[rSCAN] zinc-blende InP in F-43m (remark: without LO-TO splitting): highest Γ-point phonon frequency = 297 1/cm; vs experiment: highest zone-centre phonon 306.9 cm⁻¹ (zinc blende (B3), confocal micro-Raman)
[PBE] Sn4KP3O12 in R3c, +1.2% biaxial strain in the (0001) plane (remark: doubtful: the result may have an error that comes from the set-up or the analysis): me* = 1.41 m₀
[BLYP] wurtzite InSb (remark: doubtful): C44 = 14.47 GPa, Poisson's ratio νH in the Hill approximation = 0.256, estimated Vickers hardness (empirical correlation) = 2.543 GPa, longitudinal acoustic velocity (polycrystalline average) = 3.211 km s⁻¹, transverse acoustic velocity vT in polycrystalline form = 1.840 km s⁻¹, θD from elastic constants = 178.7 K; vs experiment: InSb (F-43m): longitudinal speed of sound 3.59 km/s (293 K), transverse speed of sound 1.91 km/s (293 K); InSb (sphalerite, F-43m): Poisson's ratio 0.27, Knoop hardness 2.2 GPa (25 g load); InSb (zincblende, F-43m): Debye temperature 200 K (0 K)
[PBE] HfTiO4 in Pc, +3.6% uniaxial strain along [010], other dimensions held: average nearest-neighbor distance = 1.938 Å, minimum first-shell coordination distance d_min of O = 1.853 Å
[rev-vdW-DF2] PdMoTe4 (palladium molybdenum telluride) in P-3m1: formation energy per atom = -0.08 eV per atom
[PBEsol] Bi3Se4Br in C2/m, +0.8% uniaxial strain along [010]: maximum distance from Se to its first-shell neighbors = 2.843 Å, average transverse strain = -0.238 %
[GFN1-xTB (tight binding)] cubic BAs in F-43m, +1.12% shear strain between [001] and [110]: lowest Γ-point phonon frequency excluding acoustic modes (imaginary reported as negative) = 698.0 1/cm
[PBE+D3(BJ)] InGaS2 (indium gallium sulfide) in P-6m2: ρ = 4.323 g/cm³, average nearest-neighbor distance = 2.445 Å, a-axis lattice constant = 3.733 Å, lattice parameter c = 15.83 Å, average distance from the S site to its 3 nearest neighbors = 2.445 Å
[SevenNet-l3i5 (machine-learned potential)] HfC in Fm-3m, on the lattice of TiC (remark: without LO-TO splitting): highest Γ-point phonon frequency = 620 1/cm
[HSE06@PBE] beta-Y2Si2O7 in C2/m: calculated band-gap energy = 6.64 eV
[GFN1-xTB (tight binding)] MoW3S2Se6 in P3m1: calculated band-gap energy = 1.13 eV
[LDA] LiNiO2 (lithium nickel oxide) in Fddd: magnetic moment per atom = 0.00 μB/atom
[PBEsol0] TiSO5 in Pnma: calculated minimum direct band gap = 4.407 eV
[PBE+D3(BJ)] TiSTe in P-3m1: volume per atom = 22.2 A^3/atom
[r2SCAN] K3V3C2O12 in P31m: magnetic moment per atom = 0.10 μB/atom
[PET-OMAD-S+D3(BJ) (machine-learned potential)] InGa2N3 (indium gallium nitride) in Cm, +1% biaxial strain in the (100) plane: volume per atom = 12.6 A^3/atom
[PBEsol] Cu2NiSe3 (copper nickel selenide) in P-6m2 (remark: doubtful: the smearing may have much effect on the result): magnetic moment per atom = 0.00 μB/atom
[PBE] intermetallic YGa3 in Pm-3m: density of states within about 0.2 eV of the Fermi energy = 0.408 states/eV per atom, Voigt–Reuss–Hill shear modulus = 37.50 GPa, VRH-averaged elastic modulus E = 94.72 GPa, C11 = 115.8 GPa, C12 = 41.96 GPa, C44 = 37.89 GPa
[r2SCAN] intermetallic LuAuSn in F-43m: longitudinal acoustic velocity (polycrystalline average) = 3.776 km s⁻¹, transverse acoustic velocity vT in polycrystalline form = 2.076 km s⁻¹, θD from elastic constants = 238.7 K
[PET-MAD-S 1.6 (machine-learned potential)] CrB-type SrSi: formation energy per atom = -0.56 eV per atom; vs experiment: formation enthalpy -103.4 kJ/mol (powder, 298 K, Knudsen effusion mass spectrometry and weight loss)
[rev-vdW-DF2] Al2B4N5P in Amm2: formation energy per atom = -0.61 eV per atom
[GFN1-xTB (tight binding)] Ge7C in Cm (remark: without LO-TO splitting): highest Γ-point phonon frequency = 464 1/cm
[PBEsol] anti-Ruddlesden–Popper Ba4As2O, +2.4% biaxial strain in the (100) plane, other dimensions held: hole effective mass (harmonic mean over directions) = 0.267 m₀, ⟨σ∥⟩ (tension positive) = 2.255 GPa
[PBE] CuPt-ordered AlInP2: volume per atom = 23.5 A^3/atom
[PBE] In2AlN3 (indium aluminum nitride) in P3m1, +1% biaxial strain in the (0001) plane: me* = 0.07 m₀
[CHGNet 0.3.0+D3(BJ) (machine-learned potential)] alpha-Bi2O3, -3% biaxial strain in the (010) plane (remark: doubtful: it relaxed to a cell whose proportions differ from the given one's by over 8%): volume per atom = 15.7 A^3/atom; vs experiment: unstrained Bi2O3 (P21/c): volume 16.51 Å³/atom (diffraction)
[PBE+D3(BJ)] Be2BiBr (beryllium bismuth bromide) in P3m1 (remark: without LO-TO splitting): highest Γ-point phonon frequency = 484 1/cm
[PW91] β-SiC, at 12 GPa: calculated band-gap energy = 1.35 eV; vs experiment: SiC (3C, F-43m) at ambient pressure: band gap 2.36 eV (300 K)
[PBE] Sn2CdZnO4 (tin cadmium zinc oxide) in Pm: hole effective mass (harmonic mean over directions) = 1.729 m₀
[SevenNet-0 (machine-learned potential)] AuZnP3 (gold zinc phosphide) in C2/m, +3% uniaxial strain along [100]: E_strained − E_unstrained = 2.990 meV per atom, uniaxial normal stress (compression negative) = 1.714 GPa
[PBE] CsKH6SnO6 in R3 (remark: doubtful): hole effective mass (harmonic mean over directions) = 3.714 m₀
[PBEsol] Ga2PAs in P3m1, +3% biaxial strain in the (0001) plane: me* = 0.08 m₀